DFT results

1. Ti5W3In2 [P4/mmm]: r2SCAN mass density 9.88 g/cm3, ΔE vs. competing phases 42 meV per atom, cohesive energy 5.36 eV atom⁻¹, density of states at the Fermi level 0.71 per eV per atom
2. Ba3Fe3CrW3O18 [P3]: r2SCAN+U (remark: the magnetic order is undecided) net spin moment 0.00 Bohr magnetons per atom
3. MgZrS3 [R-3]: r2SCAN net spin moment 0.00 Bohr magnetons per atom
4. Ta3Ni4Sn4(102) surface [I-42m], no spin: r2SCAN WF 4.54 eV
5. Ti2MoC3 [Pnma]: PBEsol ω_log 14.8 meV, clean-limit London penetration depth 68 nm, ξ0 (clean limit) 30 nm, spread of SC gap Δ(k) over the FS 81 %, λep⟨(ħω)²⟩ 1154 meV²
6. MgAl2O4 [I-42m]: r2SCAN (remark: without LO-TO splitting) top zone-centre optical mode 721 cm^-1; vs observed: MgAl2O4 (cubic spinel, Fd-3m): highest zone-centre phonon = 782 cm⁻¹ (single crystal, Raman spectroscopy)
7. Hf2TaC [C2]: r2SCAN volume 16.7 A^3/atom
8. FeCoAl3 [P4/mmm]: r2SCAN net spin moment 0.00 Bohr magnetons per atom
9. ZnTi2GeS6 [Imma]: r2SCAN+rVV10 volume 19.3 A^3/atom
10. Cu2MoO3 [P3], no spin: r2SCAN mass density 5.26 g/cm3, cohesive energy 4.94 eV atom⁻¹, density of states at the Fermi level 0.268 per eV per atom
11. FeTa3N6 [Cm]: r2SCAN ΔEf -0.95 eV atom⁻¹
12. double perovskite Ba2CaIrO6(100) surface: r2SCAN (remark: may be polar) surface formation energy 1.15 J/m^2
13. CoNiPd4Si3 [Amm2]: PBEsol mass density 8.93 g/cm3, ΔE vs. competing phases 103 meV per atom, density of states at the Fermi level 0.54 per eV per atom
14. Cr5PdGa6 [Immm]: r2SCAN net spin moment 0.36 Bohr magnetons per atom
15. CsMn2SbBr2 [Cmm2]: r2SCAN mass density 4.73 g/cm3, ΔE vs. competing phases 77 meV per atom, cohesive energy 3.08 eV atom⁻¹, density of states at the Fermi level 0.17 per eV per atom
16. Co3ZnGa3 [P21/m]: r2SCAN mass density 8.34 g/cm3, ΔE vs. competing phases 14 meV per atom, cohesive energy 3.61 eV atom⁻¹, density of states at the Fermi level 0.26 per eV per atom
17. SiB24C [P-4n2]: HSE06 calculated E_gap 1.98 eV
18. BaZr3O4N2 [C2/m]: r2SCAN volume 17.8 A^3/atom
19. MnRhCuAl2 [I4mm]: r2SCAN volume 13.4 A^3/atom
20. Hf5Ti2B2 [P21]: r2SCAN volume 17.2 A^3/atom
21. Ba5Sb3(0001) surface [P63/mcm]: r2SCAN+rVV10 WF 1.54 eV
22. Mn3FeAl11 [P1]: r2SCAN ΔEf -0.23 eV atom⁻¹
23. NbCoPd4 [Amm2]: PBEsol rigidity modulus 91 GPa, modulus of elasticity in tension 239 GPa
24. FeMoO4 [I41md]: HSE06 calculated E_gap 1.62 eV